Computed values

Sr2HfTiO6 in P4/mmm, -1% uniaxial strain along [100] by r2SCAN -> atomic volume 13 Å^3/atom
Ta3W2Ru5 in P2/m, +2% biaxial strain in the (001) plane by MACE-MPA-0 (machine-learned potential) -> atomic volume 16 Å^3/atom
4H-ZnS in P63mc by PBEsol -> atomic volume 19 Å^3/atom [experiment: volume 19.81 Å³/atom (4-layer polytype, diffraction)]
PdPtGeSi in Pm by r2SCAN -> atomic volume 16 Å^3/atom